Simulation summary

Sc2SbTe [P-6m2, hexagonal] | DFT-PBEsol | bulk resistivity at room temperature 22.0 uOhm cm
TiTa2Sb [Ama2, orthorhombic] | DFT-PBEsol (remark: doubtful) | bulk resistivity at room temperature 105.1 uOhm cm
tungsten diboride (WB2) [Pmmn, orthorhombic] | DFT-PBEsol | bulk resistivity at room temperature 9.3 uOhm cm [observed: WB2 (P63/mmc): resistivity 23.49 μΩ cm (polycrystal, 295 K, four-point probe)]
TiZrV2N4 [P3m1, trigonal] | DFT-PBEsol | bulk resistivity at room temperature 51.9 uOhm cm
InAuSn [F-43m, cubic], same cell size and shape as InNiSn | DFT-r2SCAN | bulk resistivity at room temperature 9.2 uOhm cm
NiCo2SiGe [P-6m2, hexagonal], pressurized to 12 GPa | DFT-PBEsol | bulk resistivity at room temperature 12.6 uOhm cm
MoRu [Pmmn, orthorhombic] | DFT-PBEsol | bulk resistivity at room temperature 22.9 uOhm cm
ZrVC2 [P6_3/mmc, hexagonal] | DFT-PBEsol | bulk resistivity at room temperature 14.9 uOhm cm
InGeTe2 [R-3m], +3% biaxial strain in the (0001) plane | DFT-PBEsol | bulk resistivity at room temperature 40.7 uOhm cm
AgCu2Sn [I-4m2] | DFT-r2SCAN | bulk resistivity at room temperature 7.9 uOhm cm
V2AlO [P6_3/mmc, hexagonal] | DFT-r2SCAN | bulk resistivity at room temperature 59.0 uOhm cm
Ti3ZnC2 [P6_3/mmc, hexagonal] | DFT-r2SCAN | bulk resistivity at room temperature 24.0 uOhm cm